Formula, Symmetry, Case, Theory, Remark, Ionization potential (IP) [eV], experiment
TmAgMo2O8, P4/nnc, (100) surface, DFT-r2SCAN, 4f levels left out, 7.68, -
Sr₄Cu₂O₇, #65, (110) surface, DFT-r2SCAN, -, 2.79, -
CaSb₂O₆, #136, (100) surface, DFT-r2SCAN, -, 8.14, -
Cd₃TeS₂, #9, (010) surface, r2SCAN+rVV10, -, 5.97, -
Ag₂MgSiS₄, #121, (001) surface, DFT-r2SCAN, -, 5.21, -
HoSeBr, #59, (001) surface, r2SCAN+D4, 4f levels left out, 6.67, -
Cu₂SiSeS₂, #44, (100) surface, DFT-r2SCAN, -, 5.39, -
Sr₄Sn₂Se₉, #55, (021) surface, r2SCAN+rVV10, -, 4.02, -
ThAl₄C₄, #87, (130) surface, DFT-r2SCAN, -, 4.24, -
La2Pd2O5, P42/m, (100) surface, DFT-r2SCAN, -, 4.62, -
YAsS, Pnma, (100) surface, DFT-r2SCAN, -, 5.34, -
defect stannite ZnGa₂Se₄, -, (110) surface, r2SCAN+rVV10, -, 5.86, -
LuSF, #166, (01-12) surface, DFT-r2SCAN, -, 6.34, -
NdAg₃Te₃, #148, (11-23) surface, r2SCAN+rVV10, 4f levels left out, 5.03, -
orthorhombic Lu₂Mo₃O₁₂, -, (100) surface, DFT-r2SCAN, -, 8.30, -
Ba3Bi2MgO9, P63/mmc, (11-20) surface, r2SCAN+rVV10, -, 6.21, -
stannite Ag₂CdGeSe₄, -, (001) surface, DFT-r2SCAN, -, 5.23, -
Sr2IrTaO6, C2/m, (11-1) surface, DFT-r2SCAN, -, 2.76, -
CsP5, Pmc21, (010) surface, r2SCAN+rVV10, -, 2.82, -
Lu₃TaO₇, #20, (011) surface, DFT-r2SCAN, -, 6.32, -
CaZn₂P₂, #164, (10-11) surface, DFT-r2SCAN, -, 4.01, "CaZn2P2 (P-3m1): ionisation energy 5 eV (powder, photoelectron yield spectroscopy)"
Ca₂Fe₇O₁₁, #12, (102) surface, r2SCAN+U+rVV10, -, 4.94, -
Li₃AuS₂, #72, (121) surface, r2SCAN+rVV10, -, 4.66, -
Cs3AcF6, P21/c, (10-2) surface, DFT-r2SCAN, -, 6.34, -